Computed values

We ran PBEsol on In2Al4N5As [P3m1] and found that its volume per atom is 13.7 A^3/atom. We ran PBEsol on ordered BaZn3.5Cd0.5 [P-4m2] and found that its volume per atom is 21.9 A^3/atom. When Ni6AlTe2 [I4mm] (uniaxially strained by +1.5% along [001]) is calculated with r2SCAN, the volume per atom is 14.4 A^3/atom. We ran r2SCAN on Rb2TlLuCl6 [P4/mmm] and found that its volume per atom is 35.6 A^3/atom. When PdCo2RhO6 [R3] (R3 ordered phase, 100% dissimilar pairs) is calculated with PBEsol, the volume per atom is 9.5 A^3/atom. When BaAl2HfO6 [I-42m] is calculated with r2SCAN, the volume per atom is 10.7 A^3/atom. When C5H3ClN2O2 [P1] (at 8 GPa) is calculated with MACE-MPA-0+D3(BJ) (machine-learned potential), the volume per atom is 9.3 A^3/atom. In the lab, C5H3ClN2O2 (P1) at ambient pressure shows a volume of 11.50 Å³/atom (100 K, diffraction). When Cr2Fe3Co2 [Cm] is calculated with MACE-MPA-0 (machine-learned potential) (remark: doubtful: it relaxed to a cell whose proportions differ from the given one's by over 8%), the volume per atom is 11.5 A^3/atom. When ordered PbSe0.8Te0.2 [I4/m] is calculated with rVV10, the volume per atom is 31.4 A^3/atom. We ran rVV10 on C8H6N2O2Te4 [P-1] and found that its volume per atom is 14.6 A^3/atom. We ran r2SCAN+D3(BJ) on Sb [C2/m] and found that its volume per atom is 30.7 A^3/atom. Experiment gives Sb (R-3m) a volume of 30.20 Å³/atom (diffraction). We ran PBEsol on ScHfIrCo [F-43m] (+1% biaxial strain in the (110) plane) and found that its volume per atom is 16.1 A^3/atom. When MgZn2O3 [P-3m1] (+1.6% (0001) biaxial strain) is calculated with rigid-ion Morse (force field), the volume per atom is 9.4 A^3/atom. We ran MS-B86bl on RbTlZn2P2 [P-3m1] and found that its volume per atom is 25.4 A^3/atom. We ran r2SCAN+SOC on BaPdSn2 [Cmcm] and found that its volume per atom is 28.1 A^3/atom. When ScNiCr2O6 [R3] is calculated with PBEsol (remark: not the ground state), the volume per atom is 9.8 A^3/atom. We ran PBEsol+D3(BJ) on He [Im-3m] (at 1.5 gigapascals) and found that its volume per atom is 10.9 A^3/atom. When CdZnTiSe4 [I-4] is calculated with MACE-MPA-0 (machine-learned potential), the volume per atom is 28.1 A^3/atom. We ran PBEsol on AgAu3Hg4S4 [P-1] (+3% (100) biaxial strain) and found that its volume per atom is 24.3 A^3/atom. When VO [P-62m] is calculated with r2SCAN (remark: doubtful: the run may have ended in a false, metastable or unconverged electronic or spin state), the volume per atom is 9.7 A^3/atom. Experimentally, VO (Fm-3m) has a volume of 8.74 Å³/atom (diffraction). We ran r2SCAN on PbHfO3 [P4mm] (remark: doubtful) and found that its volume per atom is 14.1 A^3/atom. Measurements on PbHfO3 (Pbam) find a volume of 14.10 Å³/atom (100 K, diffraction). We ran MACE-MPA-0 (machine-learned potential) on InGaSe3 [P63/mmc] and found that its volume per atom is 25.6 A^3/atom. We ran PBEsol on ordered PbS0.625Se0.125Te0.25 [P2/m] (uniaxially strained by +1.5% along [001]) and found that its volume per atom is 27.9 A^3/atom. When Pb3ZnS4 [Pmm2] is calculated with PET-OMat-S (machine-learned potential), the volume per atom is 26.1 A^3/atom.